Calculated properties

Q: What does linear response in r²SCAN give for Y6ScS8 (Fm-3m)?
A: The λ_e-ph is 0.37.

In the lab, ZrN (Fm-3m) shows an electron–phonon coupling constant of 0.627 (by McMillan's formula from the critical temperature).
Q: What does linear response in r²SCAN give for rock-salt ZrN (Fm-3m) (spin-orbit: if heavy)?
A: The λ_e-ph is 0.84.

Q: What does linear response in r²SCAN give for Al3B (R-3m) (spin-orbit: if heavy)?
A: The λ_e-ph is 0.40.

Q: What does linear response in r²SCAN give for Ti2Mo2C3 (C2/m) (spin-orbit: if heavy)?
A: The λ_e-ph is 0.35.